Calculated properties

crystal & space group & method & result & experimental value \\
\hline
Cs4EuSi2Te6 & P1 & GGA-PBE & maximum local magnetic moment 6.88 μB; magnetic polarization J 0.14 T; energy advantage of parallel spin alignment over the best alternative arrangement 0.0 meV per magnetic atom & - \\
VPO$_4$·H$_2$O & C2/c, #15 & r²SCAN+rVV10 & maximum local magnetic moment 1.51 μB; magnetic polarization J 0.27 T; energy advantage of parallel spin alignment over the best alternative arrangement 1 meV per magnetic atom & - \\
Cu$_2$TcOCl$_4$ & P4/m, #83 & r²SCAN+rVV10 & maximum local magnetic moment 0.23 μB; magnetic polarization J 0.03 T; magnitude of the spin polarization at the Fermi level 36 % & - \\
potassium trifluorochromate(II) (KCrF$_3$) & I4/mcm, #140 & r²SCAN+rVV10 & maximum local magnetic moment 3.08 μB; magnetic polarization J 0.00 T; energy advantage of parallel spin alignment over the best alternative arrangement -5.1 meV per magnetic atom & KCrF3 (C2/m): ordered moment 3.34 μB (for Cr, at 10 K, by neutron diffraction, on a polycrystal) \\
ThMn$_2$Ga$_2$ & I4/mmm, #139 & r²SCAN & maximum local magnetic moment 3.71 μB; magnetic polarization J 0.00 T; magnitude of the spin polarization at the Fermi level 0.0 %; energy advantage of parallel spin alignment over the best alternative arrangement -161.4 meV per magnetic atom & - \\
MoMn$_2$FeB & Cmcm, #63 & r²SCAN & maximum local magnetic moment 3.64 μB; magnetic polarization J 0.00 T; magnitude of the spin polarization at the Fermi level 0.0 %; energy advantage of parallel spin alignment over the best alternative arrangement -207 meV per magnetic atom & - \\
MnCrOF$_5$ & P1, #1 & r²SCAN+rVV10 & maximum local magnetic moment 3.25 μB; magnetic polarization J 0.00 T; energy advantage of parallel spin alignment over the best alternative arrangement -4 meV per magnetic atom & - \\
CoF4 & I-43m & r²SCAN & maximum local magnetic moment 3.15 μB; magnetic polarization J 0.74 T; energy advantage of parallel spin alignment over the best alternative arrangement 6 meV per magnetic atom & - \\
ZnCoSe2 & R3m & r²SCAN & maximum local magnetic moment 2.33 μB; magnetic polarization J 0.00 T; energy advantage of parallel spin alignment over the best alternative arrangement -113 meV per magnetic atom & - \\
NaNi2O4 & R-3m & r²SCAN & maximum local magnetic moment 1.61 μB; magnetic polarization J 0.00 T; energy advantage of parallel spin alignment over the best alternative arrangement -8 meV per magnetic atom & - \\
Yb5Pb3 & P63/mcm & r²SCAN & maximum local magnetic moment 0.21 μB; magnetic polarization J 0.06 T; magnitude of the spin polarization at the Fermi level 73 %; energy advantage of parallel spin alignment over the best alternative arrangement 0.0 meV per magnetic atom & - \\
EuRhPt & Imma, #74 & r²SCAN & maximum local magnetic moment 6.76 μB; magnetic polarization J 1.39 T; magnitude of the spin polarization at the Fermi level 71 %; energy advantage of parallel spin alignment over the best alternative arrangement 34 meV per magnetic atom & - \\
LVOP (LiVO(PO$_4$)) & Pnma, #62 & r²SCAN & maximum local magnetic moment 0.71 μB; magnetic polarization J 0.00 T; energy advantage of parallel spin alignment over the best alternative arrangement -3 meV per magnetic atom & - \\
Tl2CoPdCl6 & Fm-3m & r²SCAN+U & maximum local magnetic moment 2.53 μB; magnetic polarization J 0.05 T & - \\
K$_2$FeAuCl$_6$ & P2$_1$/c, #14 & r²SCAN+rVV10 & maximum local magnetic moment 3.94 μB; magnetic polarization J 0.00 T; energy advantage of parallel spin alignment over the best alternative arrangement -9 meV per magnetic atom & - \\
Eu$_3$Ga$_2$P$_4$ & C2/c, #15 & r²SCAN & maximum local magnetic moment 6.82 μB; magnetic polarization J 1.16 T; magnitude of the spin polarization at the Fermi level 100 %; energy advantage of parallel spin alignment over the best alternative arrangement 10 meV per magnetic atom & ordered moment 6.6 μB (single crystal, for Eu, saturation magnetization below 15 K) \\
Mn2NbVO6 & R3 & r²SCAN & maximum local magnetic moment 4.05 μB; magnetic polarization J 0.00 T & - \\
Fe$_5$V$_3$O$_{12}$ & P2$_1$, #4 & r²SCAN+U & maximum local magnetic moment 3.88 μB; magnetic polarization J 0.16 T; energy advantage of parallel spin alignment over the best alternative arrangement -173.2 meV per magnetic atom & - \\
protactinium(IV) fluoride (PaF$_4$) & P2$_1$3, #198 & r²SCAN & maximum local magnetic moment 0.82 μB; magnetic polarization J 0.15 T; energy advantage of parallel spin alignment over the best alternative arrangement 1 meV per magnetic atom & - \\
LuY$_2$H$_4$ & P$\bar{3}$m1, #164 & r²SCAN & maximum local magnetic moment 0.12 μB; magnetic polarization J 0.14 T; magnitude of the spin polarization at the Fermi level 45 %; energy advantage of parallel spin alignment over the best alternative arrangement 70 meV per magnetic atom & - \\
sodium manganese(III) oxide (NaMnO$_2$) & C2/m, #12 & r²SCAN+U+rVV10 & maximum local magnetic moment 3.30 μB; magnetic polarization J 0.00 T; energy advantage of parallel spin alignment over the best alternative arrangement -47 meV per magnetic atom & NaMnO2 (P-1): ordered moment 2.92 μB (for Mn, neutron powder diffraction) \\
TlCrCl3 & Pnma & r²SCAN+U+rVV10 & maximum local magnetic moment 3.46 μB; magnetic polarization J 0.38 T; energy advantage of parallel spin alignment over the best alternative arrangement 5 meV per magnetic atom & - \\
ReO3-type CaNbF$_6$ & - & r²SCAN & maximum local magnetic moment 0.48 μB & - \\
chromium orthoniobate (CrNbO$_4$) & Cmmm, #65 & r²SCAN+rVV10 & maximum local magnetic moment 2.40 μB; magnetic polarization J 0.00 T; energy advantage of parallel spin alignment over the best alternative arrangement -5 meV per magnetic atom & - \\
TiTe & P63/mmc & r²SCAN & maximum local magnetic moment 1.33 μB; magnetic polarization J 0.00 T; magnitude of the spin polarization at the Fermi level 0.0 %; energy advantage of parallel spin alignment over the best alternative arrangement -89 meV per magnetic atom & - \\
Li$_5$Ni$_8$Al$_5$O$_{18}$ & Pm, #6 & r²SCAN+U & maximum local magnetic moment 1.66 μB; magnetic polarization J 0.00 T; energy advantage of parallel spin alignment over the best alternative arrangement -107 meV per magnetic atom & - \\
SrNi$_5$ & F$\bar{4}$3m, #216 & r²SCAN & maximum local magnetic moment 1.11 μB; magnetic polarization J 0.46 T; magnitude of the spin polarization at the Fermi level 79 %; energy advantage of parallel spin alignment over the best alternative arrangement 39 meV per magnetic atom & - \\
KTcOF3 & Cmcm & r²SCAN & maximum local magnetic moment 1.37 μB; magnetic polarization J 0.00 T; energy advantage of parallel spin alignment over the best alternative arrangement -368 meV per magnetic atom & - \\
BaRu$_2$O$_7$ & C2, #5 & r²SCAN+rVV10 & maximum local magnetic moment 0.61 μB; magnetic polarization J 0.00 T; energy advantage of parallel spin alignment over the best alternative arrangement -87 meV per magnetic atom & - \\
GdNiSb & P63/mmc & GGA-PBE & maximum local magnetic moment 6.97 μB; magnetic polarization J 1.26 T; magnitude of the spin polarization at the Fermi level 61 %; energy advantage of parallel spin alignment over the best alternative arrangement 4 meV per magnetic atom & - \\
NaCrAs & P4/nmm, #129 & GGA-PBE & maximum local magnetic moment 2.39 μB; magnetic polarization J 0.00 T; magnitude of the spin polarization at the Fermi level 0.0 %; energy advantage of parallel spin alignment over the best alternative arrangement -120 meV per magnetic atom & - \\
CaTcO$_3$ & Pm$\bar{3}$m, #221 & r²SCAN & maximum local magnetic moment 1.44 μB; magnetic polarization J 0.00 T; energy advantage of parallel spin alignment over the best alternative arrangement -453 meV per magnetic atom & - \\